{"compound": "WGeSi", "space_group": "I4mm, no. 107", "system": "Al incorporated on the Si sublattice (Al_Si), 1/9 substitution", "method": "PBE", "density of states within about 0.4 eV of the Fermi level [states/eV per atom]": 0.213}
{"compound": "CrTaTe4", "space_group": "Pmn21", "method": "r2SCAN+rVV10", "net moment [μB/atom]": 0.5}
{"compound": "Li5SbO5", "space_group": "C2/m, no. 12", "experiment": "a = 9.724, b = 3.984, c = 5.792 Å (powder neutron diffraction, on the paper's own axes)", "method": "PBEsol", "lattice constant a [Å]": 9.676, "lattice constant b [Å]": 4.029, "lattice constant c [Å]": 5.805}
{"compound": "hafnium zirconium titanium nitride HfZr3Ti2N6", "space_group": "P-3m1, no. 164", "method": "PBEsol", "lattice constant a [Å]": 3.139, "lattice constant c [Å]": 15.35}
{"compound": "ordered Al0.5In0.5", "space_group": "P4/mmm, no. 123", "method": "TPSS", "remark": "doubtful", "density of states within about 0.4 eV of the Fermi level [states/eV per atom]": 0.431}
{"compound": "monoclinic gallia", "experiment": "formation enthalpy = -1090 kJ/mol, or -2.26 eV/atom (monoclinic beta)", "method": "r2SCAN", "remark": "doubtful: it includes the strain energy of another functional's geometry", "energy of formation [eV/atom]": -2.0}
{"compound": "lithium gallium aluminum oxide Li3Ga2AlO6", "space_group": "C2/m, no. 12", "system": "(010) face, 4.3 Å thick layer", "method": "PBE+D3(BJ)", "ionization energy [eV]": 5.2}
{"compound": "Nb-Ni-Al compound NbNiAl2", "space_group": "I-4m2, no. 119", "system": "(100) face, 5.7 Å thick layer", "method": "r2SCAN", "work function [eV]": 4.3}
{"compound": "α-LiAlO2", "space_group": "R-3m", "system": "(11-20) surface, 5.7 Å film", "method": "HSE06@PBE", "ionization energy [eV]": 7.3}
{"compound": "Hf3S4Se2", "system": "sheet", "method": "PBE", "ionization energy [eV]": 5.8}
{"compound": "ferrite (elemental iron)", "system": "(110) face, 6.0 Å thick layer", "experiment": "Fe (Im-3m): mean surface energy = 1.95 J/m²", "method": "MEAM (force field)", "surface energy [J/m2]": 2.4}
{"compound": "delta-gallium monoselenide", "system": "sheet, 4 layers thick", "method": "r2SCAN+D3(BJ)", "remark": "doubtful", "mean electron mass [m_e]": 0.15}
{"compound": "yttrium scandium indium nitride YSc2InN4", "space_group": "I-4m2, no. 119", "system": "(100) face, 6.9 Å thick layer", "method": "LDA", "electron affinity [eV]": 3.0}
{"compound": "Ta-Co compound TaCo3", "space_group": "R-3m, no. 166", "system": "(0001) face, 10.3 Å thick layer", "method": "PET-OMat-S (machine-learned potential)", "surface energy [J/m2]": 2.4}
{"compound": "Ca3WO6", "space_group": "P21/c", "system": "Cl substituting for O (site 3 of 3), 8.33% Cl", "experiment": "undoped Ca3WO6 (P21/c): band gap = 3.6 eV (powder, diffuse reflectance)", "method": "r2SCAN+rVV10", "theoretical widest gap near the Fermi level [eV]": 2.925, "theoretical gap between filled and empty levels [eV]": 0.419}
{"compound": "FeB-type titanium monosilicide", "space_group": "Pnma, no. 62", "system": "(010) face, 9.1 Å thick layer", "method": "PBE", "work function [eV]": 3.9}
{"compound": "scandium trichloride (ScCl3)", "space_group": "R-3, no. 148", "system": "sheet, 4 layers thick", "method": "LDA", "electron affinity [eV]": 4.6}
{"compound": "tin(IV) oxide (SnO2)", "space_group": "P3_221, no. 154", "experiment": "SnO2 (P42/mnm): volume = 11.91 Å³/atom (diffraction)", "method": "r2SCAN", "volume [Å³/atom]": 17}
{"compound": "magnesium gallium aluminum oxide MgGaAlO4", "space_group": "Imma, no. 74", "system": "neutral H interstitial (H_i), 28-atom simulation cell, with respect to the elemental phases", "method": "LDA", "remark": "doubtful: it includes the strain energy of another functional's geometry", "defect formation energy [eV]": 2.9}
{"compound": "hexagonal zinc(II) sulfide", "experiment": "ZnS (zincblende, F-43m): formation enthalpy = -205 kJ/mol (298 K)", "method": "PBEsol", "energy of formation [eV/atom]": -0.8}
{"compound": "Mo2SSeTe2", "space_group": "P3m1", "system": "P substituting for Te (site 1 of 2), 1 in 8", "method": "PBE+D3(BJ)", "lattice constant a [Å]": 3.341, "lattice constant c [Å]": 12.78, "mean distance from the doped site to its 3 nearest neighbours [Å]": 2.451, "change in volume per atom [%]": -2.114}
{"compound": "strontium tin oxide SrSnO2", "space_group": "P2_1/c, no. 14", "method": "SevenNet-l3i5+D3(BJ) (machine-learned potential)", "energy of formation [eV/atom]": -2.1}
{"compound": "alpha-quartz silicon(IV) oxide", "experiment": "density = 2.66 g/cm³ (quartz, specific gravity), a = 4.91, c = 5.371 Å (α-quartz, natural mineral, XRD Rietveld)", "method": "PBE", "density [g/cm³]": 2.487, "mean distance to the nearest neighbour [Å]": 1.626, "lattice constant a [Å]": 5.021, "lattice constant c [Å]": 5.510, "mean distance from Si to its 4 nearest neighbours [Å]": 1.628}
{"compound": "indium monophosphide (InP)", "system": "neutral vacancy on the P sublattice (V_P), 32-atom simulation cell, In-rich chemical potentials", "method": "PET-OMat-S+D3(BJ) (machine-learned potential)", "defect formation energy [eV]": 1.8}